C2H4N4S (P21/c): calculated and measured properties

Volume: expt.: 10.24 Å³/atom (100 K, diffraction); 10.84 Å³/atom (298 K, diffraction) | calculated: r2SCAN+rVV10 9.81 Å³/atom